Simulation summary

Crystal & Space group & Case & Method & Remark & E$_{vac}$ − E$_{VBM}$ [eV] & lab value \\
\hline
rock-salt KCl & Fm-3m & (100) surface & r2SCAN+rVV10 & - & 6.51 & KCl (Fm-3m): ionisation energy 8.6 eV (slow-electron absorption) \\
La2Ti2O7 & P21 & (001) surface & r²SCAN & - & 6.72 & - \\
ClDyH$_2$O$_2$ & P2$_1$/m & (0 0 1) slab & r2SCAN+rVV10 & 4f levels left out & 7.81 & - \\
Cl$_4$K$_2$O$_2$Os & I4/mmm & (1 0 1) slab & r2SCAN+rVV10 & - & 6.14 & - \\
AlH$_4$Li & Cmmm & (1 0 0) slab & r²SCAN & - & 6.40 & - \\
A-La$_2$O$_3$ & - & (01$\bar{1}$1) slab & r²SCAN & - & 5.01 & - \\
rocksalt PbTe & Fm$\bar{3}$m & (1 0 0) slab & r2SCAN+rVV10 & - & 4.74 & PbTe (Fm-3m): ionisation energy 5 eV (sum of gap and electron affinity) \\